2H-SiC, (10$\bar{1}$0) facet, 5.4 Å film, hydrogen-capped by PBE+rVV10L (remark: doubtful: it includes the strain energy of another functional's geometry) → surface energy γ relative to the bulk crystal and gas-phase H$_2$ 0.140 J m⁻²
Al4TeSeS2 [P3m1], Sn substituting for Al (site 3 of 4), 1 in 16 by r2SCAN+rVV10 (remark: doubtful) → substitution energy E$_{sub}$ 1.32 eV
Cs5RbCl6 [P-3m1], neutral H interstitial, 36-atom cell by HSE06 → calculated widest DOS gap near the Fermi level E$_F$ 4.393 eV, calculated gap between the highest occupied and lowest unoccupied levels 4.393 eV, net magnetic moment of the simulation cell (spin only) 1 Bohr magnetons, largest local spin magnetic moment μ$_{spin}$ 0.819 Bohr magnetons
α-AlH$_3$, under -1.6% of biaxial strain in the (0001) plane by PBE → cell parameter a 4.419 Å, c lattice constant 11.88 Å; vs lab value: unstrained AlH3 (R-3c): a = 4.449, c = 11.804 Å (powder)
Pt2Ga3 [P-3m1], (0001) surface, 15.8 Å film by PBE (remark: doubtful) → DOS near E$_F$ (about ±0.2 eV) 0.218 states/eV per atom
zinc-blende ZnS [F-43m], (110) surface, 7.7 Å film by HSE06@PBE → VBM depth below vacuum 6.90 eV; vs lab value: ionisation energy 7.5 eV ((110) face, photoemission)
Cu$_2$O [#224], (111) facet, 9.7 Å film by PBEsol → electron affinity 4.28 eV; vs lab value: Cu2O (cuprite, Pn-3m): electron affinity 3.1 eV (300 K, approximate value)
zincblende GaN [#216], Si$_{\mathrm{Ga}}$, 1 in 16 by AM05 (remark: doubtful: it includes the strain energy of another functional's geometry) → substitution energy E$_{sub}$ 0.03 eV
Mg$_2$Zn$_4$S$_3$Te$_3$ [#156], neutral S$_{\mathrm{Te}}$ (site 2 of 3), 36-atom cell by HSE06@PBE → calculated widest DOS gap near the Fermi level E$_F$ 1.602 eV, calculated gap between the highest occupied and lowest unoccupied levels 1.602 eV
Al5InP6 [Cm], (010) surface, 17.6 Å film by r²SCAN → electron affinity 4.46 eV
B$_3$N$_2$P [#44], (100) facet, 5.5 Å film by PET-OMat-S+D3(BJ) (machine-learned potential) → specific surface energy 1.63 J m⁻²
Si$_3$Ge [#9] by LDA → DOS near E$_F$ (about ±0.4 eV) 0.135 states/eV per atom, mixing energy relative to Si and Ge in the Ia$\bar{3}$ structure 11.01 meV per atom
HfZrN$_2$ [#2], neutral v$_{\mathrm{N}}$ (next to 2 Hf and 4 Zr), 32-atom cell, from the pure elements by PBE → formation energy E$_f$ 2.97 eV
rocksalt ZrC, (001) facet, 14.0 Å film by rVV10 → DOS near E$_F$ (about ±0.2 eV) 0.135 states/eV per atom
Al$_2$PSb [#160], (11$\bar{2}$0) facet, 14.4 Å film by r2SCAN+D3(BJ) → specific surface energy 0.77 J m⁻²
AuIn$_2$, (111)-oriented film, about 11 Å thick, with Si for the outermost In by LDA → workfunction 4.95 eV
Cu3Ti-type Cu$_3$Sn by r²SCAN → cell parameter a 4.287 Å, b-axis lattice constant 5.484 Å, c lattice constant 4.786 Å, calculated density 9.129 g/cm^3, mean nearest-neighbor separation 2.611 Å, shortest interatomic contact 2.580 Å; vs lab value: a = 4.32, b = 5.49, c = 4.74 Å (diffraction, on the paper's own axes), density 8.9 g/cm³ (orthorhombic Cu3Ti type)
Mg$_3$Zn$_2$O$_5$ [#166], P$_{\mathrm{O}}$ (site 3 of 3), 1 in 20 by PBEsol → cell parameter a 3.033 Å, c lattice constant 37.35 Å, average bond length at the dopant site (6 nearest neighbors) 2.317 Å, change in average atomic volume 4.491 %
Ga$_{16}$SbAs$_{15}$ [#217] by PBE+D3(BJ) → calculated gap between the highest occupied and lowest unoccupied levels 0.115 eV
In$_4$NPAs$_2$ [#160], neutral v$_{\mathrm{In}}$ (next to 1 N), 32-atom cell by r²SCAN → maximum host-atom displacement 0.224 Å
Zr$_4$S$_4$Te$_3$Se, two-dimensional structure by PBEsol → workfunction 5.11 eV
SnGeSeTe [#11] by PET-OMat-S (machine-learned potential) (remark: doubtful: it includes the strain energy of another functional's geometry) → formation energy from the elements -0.21 eV/atom
ordered InTe0.25Se0.25S0.5 [#6], isolated sheet, 2L by HSE06@PBE (remark: doubtful) → electron affinity 4.05 eV
Ta$_5$MoC$_6$ [#12] by PBEsol → DOS near E$_F$ (about ±0.4 eV) 0.346 states/eV per atom
MgZn3O4 [R3m], neutral Zn vacancy (site 3 of 3), 32-atom cell by r2SCAN0 → calculated widest DOS gap near the Fermi level E$_F$ 1.679 eV, calculated gap between the highest occupied and lowest unoccupied levels 1.073 eV, net magnetic moment of the simulation cell (spin only) 2 Bohr magnetons, largest local spin magnetic moment μ$_{spin}$ 0.533 Bohr magnetons; vs lab value: MgZn3O4 (alloy, P63mc): band gap 3.83 eV (film, optical absorption)
RbNaLi2O2 [Pmn21] by PBEsol → harmonic mean of the directional hole effective masses 1.804 mₑ, Voigt–Reuss–Hill shear modulus 15.91 GPa, Hill-averaged Young's modulus 39.64 GPa, maximum phonon frequency at Γ (simulation cell) 726.0 1/cm, Poisson's ratio (Voigt–Reuss–Hill average) 0.245, longitudinal sound speed in the polycrystalline material 4.164 km/s
SiGe [P-6m2] by PBE → cell parameter a 3.954 Å, c lattice constant 6.521 Å
Mo6GaAl [Pm-3], Cd substituting for Ga, 1 in 4 by PBEsol → cell parameter a 4.929 Å, average bond length at the dopant site (12 nearest neighbors) 2.797 Å, change in average atomic volume 1.014 %
BaSrZrTiO6 [I-4] by PBEsol → atomic volume 13.2 Å^3/atom
CV$_2$ [#164], neutral Va$_{\mathrm{V}}$, 27-atom cell by WC → DOS near E$_F$ (about ±0.4 eV) 0.668 states/eV per atom
ScIn$_3$O$_6$ [#146] by r²SCAN → calculated band gap 2.54 eV
ordered HfS0.5Se0.5Te [#8], substitutional P impurity at the S site (site 2 of 2), 1 out of 4 by LDA → DOS near E$_F$ (about ±0.4 eV) 0.237 states/eV per atom